DFT results

[SevenNet-0 (machine-learned potential)] lead zirconate titanate 50/50 (Pb2ZrTiO6) (space group Pmm2), (100) biaxial strain, ε = -2.25%: cell volume per atom = 14 Å3/atom
[PET-OMAD-S+D3(BJ) (machine-learned potential)] α-trisilicon tetranitride, (0001) biaxial strain, ε = +3%: energy difference ΔE with respect to the unstrained lattice = 26.62 meV/atom, average in-plane stress (σxx + σyy)/2 (tensile > 0) = 13.33 GPa
[PBE0@PBE] Zr2Br5Cl3 (space group P1): computed band gap = 5.0 eV
[PBE+D3] A-type Lu2O3 (space group P-3m1), +1.5% biaxial strain in the (0001) plane: energy difference ΔE with respect to the unstrained lattice = 5.204 meV/atom, average in-plane stress (σxx + σyy)/2 (tensile > 0) = 4.087 GPa
[DFT-PBEsol] ScLu2YO6 (space group R3), (11-20) biaxial strain, ε = +0.5% (remark: doubtful): harmonic average of the effective mass of holes over crystal directions = 1.210 m_0
[CHGNet 0.3.0 (machine-learned potential)] Sn5SSeTe3 (space group I4mm), (110) biaxial strain, ε = +3%: cell volume per atom = 32 Å3/atom
[GLLB-SC] InCu2ScO4 (space group P-3m1), -1% strain applied along the [1-100] axis: conduction-band effective mass = 0.51 m_0
[DFT-PBE] titanium disilicide (TiSi2) (space group Fm-3m): lowest optical-branch frequency at the BZ center (negative for an imaginary mode) = 191.7 cm⁻¹
[PBEsol+D3(BJ)-ATM] LiOH (space group P4/nmm) (remark: without LO-TO splitting): highest-frequency Γ mode without LO–TO splitting = 3732 cm⁻¹; vs measured: highest zone-centre phonon 3678 cm⁻¹ (powder, infrared absorption)
[DFT-PBE] TiSnO3 (space group Amm2): computed band gap = 1.6 eV; vs measured: TiSnO3 (R-3): band gap 1.82 eV (powder, diffuse reflectance)
[DFT-PBEsol] TiMg2GeO6 (space group R3), (0001) biaxial strain, ε = +2.4%: out-of-plane strain normal to (0001) = -1.531 %
[DFT-PBEsol] TiSi2O6 (space group C2): harmonic average of the effective mass of holes over crystal directions = 2.731 m_0